Simulation summary

Experiment gives bulk CdF2 (Fm-3m) a smallest direct gap of 8.4 eV. the cubic CdF2(111) surface (12.7 Å thick film) was studied in HSE06@PBE, where its calculated smallest direct gap equals 5.331 eV.
As measured, bulk CdSe (hexagonal, P63mc) has a band gap of 1.7 eV. Within HSE06@PBE, the (10-10) surface of cadmoselite (CdSe) (18.6 Å thick film) is found to have a calculated smallest direct gap of 1.745 eV.
The (010) surface of Zn4S3Se (space group Cm) (9.8 Å film) was studied in HSE06@PBE, where its calculated smallest direct gap equals 3.220 eV.
A two-dimensional structure of Janus PtSSe (space group P3m1, #156) (1-layer) was studied in MS2, where its calculated smallest direct gap equals 1.874 eV.
In the lab, bulk ZnO (P63mc) shows a band gap of 3.2 eV (300 K). the B4 ZnO(10-10) surface (8.4 Å thick film) was studied in PW91, where its calculated smallest direct gap equals 1.240 eV.
Within vdW-DF2, a two-dimensional structure of ordered Hf0.5Zr0.5S2 (space group C2/m, #12) (2L) is found to have a calculated smallest direct gap of 1.065 eV.
The (11-20) surface of InAl2P3 (space group P3m1) (6.0 Å film) was studied in HSEsol, where its calculated smallest direct gap equals 1.307 eV.
the thortveitite-type Cd2As2O7(110) surface (16.7 Å thick film) was studied in HSE06@PBE, where its calculated smallest direct gap equals 3.645 eV.
When bulk BeTe (F-43m) is measured, the smallest direct gap is 4.1 eV (298 K). the B3 BeTe(110) surface (5.9 Å thick film) was studied in HSE06@PBE, where its calculated smallest direct gap equals 2.622 eV.
Within HSE06@PBE, the rock-salt MgS(001) surface (15.7 Å thick film) is found to have a calculated smallest direct gap of 4.122 eV.
The (010) surface of GaAlSb2 (space group Pmc21) (15.0 Å film) was studied in HSE06@PBE, where its calculated smallest direct gap equals 1.279 eV.
In the lab, W0.5Mo0.5SSe (alloy, P63/mmc) shows an optical gap of 1.74 eV (nanostructure, UV-Vis absorbance). ordered W0.5Mo0.5SSe (space group Pm, #6) was studied in r2SCAN+D3(BJ), where its calculated smallest direct gap equals 1.413 eV.
Experiment gives Mg0.5Zn0.5O (alloy, P63mc) a band gap of 4.5 eV (film). Within LDA, the ordered Mg0.5Zn0.5O(11-20) surface (space group R-3m, #166) (4.6 Å thick film) is found to have a calculated smallest direct gap of 0.235 eV.
the ordered PbS0.25Se0.75(110) surface (space group P4/mmm, #123) (6.0 Å thick film) was studied in HSE, where its calculated smallest direct gap equals 1.896 eV.
Within GGA-PBE, Mg4SiGe (space group R-3m) is found to have a calculated smallest direct gap of 0.890 eV.
the AlYO3(11-20) surface (space group P3m1, #156) (9.9 Å thick film) was studied in HSE06@PBE, where its calculated smallest direct gap equals 4.426 eV.
In the lab, SrO (Fm-3m) shows a smallest direct gap of 5.79 eV (at X, at an unstated temperature, by optical measurements, on a single crystal). the rock-salt SrO(110) surface (space group Fm-3m, #225) (9.0 Å thick film) was studied in GGA-PBE, where its calculated smallest direct gap equals 1.730 eV.
Within revTPSS, a two-dimensional structure of ordered W0.5Mo0.5Te2 (space group Pmma, #51) (3L) is found to have a calculated smallest direct gap of 0.947 eV.
Within PBE0@PBE, Sb2Te3 (space group Pnma, #62) is found to have a calculated smallest direct gap of 1.373 eV.
the Ruddlesden-Popper Ba2PbO4(001) surface (13.3 Å thick film) was studied in PBE0@PBE, where its calculated smallest direct gap equals 3.680 eV.
When Al2O3 (sapphire, R-3c) is measured, the band gap is 9.0 eV (300 K). θ-Al2O3 (space group C2/m, #12) was studied in PBE+D3, where its calculated smallest direct gap equals 4.842 eV.
Within r²SCAN, the CdHg2Te3(010) surface (space group Imm2, #44) (20.8 Å thick film) is found to have a calculated smallest direct gap of 0.645 eV.
Experimentally, bulk PbTe (rocksalt, Fm-3m) has a smallest direct gap of 0.32 eV (300 K). Within r²SCAN, the PbTe(010) surface (space group P63/mmc, #194) (11.6 Å thick film) is found to have a calculated smallest direct gap of 0.664 eV.
As measured, bulk SiC (3C, F-43m) has a smallest direct gap of 5.8 eV (X5v-X1c critical point transition, assigned with band calculation, reflectivity). the wurtzite SiC(11-20) surface (hydrogen-terminated film, 6.2 Å thick) was studied in PBE0@PBE, where its calculated smallest direct gap equals 5.110 eV.